DFT results

Calculations on PtHfO4 (C2/m) with rev-vdW-DF2 yield a V/N of 12.2 Å³ per atom.
Calculations on antifluorite Mg2Ge with r2SCAN yield a V/N of 21.4 Å³ per atom.
Calculations on Ti3HfSe8 (C2/m) with GFN1-xTB (tight binding) (remark: doubtful: it relaxed to a cell whose proportions differ from the given one's by over 8%) yield a V/N of 20.4 Å³ per atom.
Calculations on Co8MoWTi2 (P3m1) with SevenNet-l3i5 (machine-learned potential) yield a V/N of 12.1 Å³ per atom.
Calculations on Zn2PbCs2S4 (C2/m) (-0.8% biaxial strain in the (001) plane) with PBEsol yield a V/N of 26.5 Å³ per atom.
Calculations on Hf2N2O (C2/m) (+2% biaxial strain in the (001) plane) with r2SCAN yield a V/N of 12.0 Å³ per atom.
Calculations on SnAl3IrY3Ge (P-6) (+1.5% uniaxial strain along [11-20]) with PBEsol yield a V/N of 20.4 Å³ per atom.
Calculations on SnZrLaKO6 (I-4) (-2% biaxial strain in the (110) plane) with PBEsol yield a V/N of 13.1 Å³ per atom.
Calculations on PdYSi (P63/mmc) with PBEsol yield a V/N of 18.8 Å³ per atom.
With HSE03, we obtain for B8 BeTe a V/N of 19.0 Å³ per atom.
In the lab, Pt3Nb (P21/m) at ambient pressure shows a volume of 15.35 Å³/atom (diffraction). With SG4, we obtain for Pt3Nb (P21/m) (at 5 GPa) a V/N of 15.1 Å³ per atom.
Calculations on CuNi2Zr2 (C2/c) with PBEsol yield a V/N of 15.0 Å³ per atom.
Calculations on Ga2TeS (R3m) (-2% uniaxial strain along [1-100]) with HSE06+D3 yield a V/N of 26.1 Å³ per atom.
With HSE06, we obtain for Hg4CdSe3STe (C2221) (-1% biaxial strain in the (010) plane) a V/N of 29.6 Å³ per atom.
Experimentally, unstrained ZrSi2 (Cmcm) has a volume of 16.71 Å³/atom (diffraction). Calculations on ZrSi2 (Cmcm) (+2% biaxial strain in the (010) plane) with r2SCAN yield a V/N of 17.2 Å³ per atom.
With r2SCAN, we obtain for MgRh4Al3 (Cmmm) a V/N of 13.5 Å³ per atom.